Experimentally, unstrained ZrO2 (P21/c) has a volume of 11.72 Å³/atom (diffraction).
Task: estimate the DFT (LDA) result for anatase-type ZrO2 (I4_1/amd) (+1.5% uniaxial strain along [001]).
Answer: volume 14.0 Å³/atom

Task: estimate the rev-vdW-DF2 result for Pt2InAs (Pmn2_1).
Answer: volume 18.5 Å³/atom

Q: What does DFT-PBEsol give for Sn5S4Te (I4/m)?
A: The volume is 25.1 Å³/atom.

Experimentally, CsCu2I3 (Cmcm) has a volume of 34.94 Å³/atom (diffraction).
Task: estimate the SevenNet-0 (machine-learned potential) result for CsCu2I3 (Cmcm) (remark: doubtful: it relaxed to a cell whose proportions differ from the given one's by over 8%).
Answer: volume 39.0 Å³/atom

Q: What does PBE+SOC give for a 2D sheet of TaS2?
A: The density of states within about 0.2 eV of the Fermi level is 0.698 states/eV per atom.

Task: estimate the DFT-r2SCAN result for HfTi3Si2Ge2 (Pm) (-1.5% biaxial strain in the (001) plane).
Answer: density of states within about 0.2 eV of the Fermi level 0.295 states/eV per atom, energy relative to the unstrained cell 6.376 meV/atom and mean in-plane stress, positive in tension -4.182 GPa

Task: estimate the DFT-PBEsol result for Ge3Si3N8 (P-6) (+1.6% biaxial strain in the (0001) plane, other dimensions held).
Answer: mean distance to the nearest neighbour 1.783 Å, shortest distance from Si to its first shell of neighbours 1.756 Å and longest distance from Si to its first shell of neighbours 1.769 Å

Task: estimate the DFT-PBE result for AgAu2Sb2 (I4/mmm).
Answer: volume 23.4 Å³/atom

Q: What does DFT-PBEsol give for YInGa2Al2Sb6 (Cm)?
A: The formation energy is -0.12 eV/atom.

Q: What does PET-OMat-S (machine-learned potential) give for TiRuIrAl (P4mm) (+2% uniaxial strain along [110], other dimensions held) (remark: without LO-TO splitting)?
A: The highest zone-center phonon is 389 cm-1.

Q: What does vdW-DF give for TiCoPt3Si10 (R3m) (remark: doubtful: it includes the strain energy of another functional's geometry)?
A: The formation energy is -0.17 eV/atom.

Q: What does DFT-r2SCAN give for LaGdO3 (P3m1)?
A: The electron effective mass is 0.89 m_e.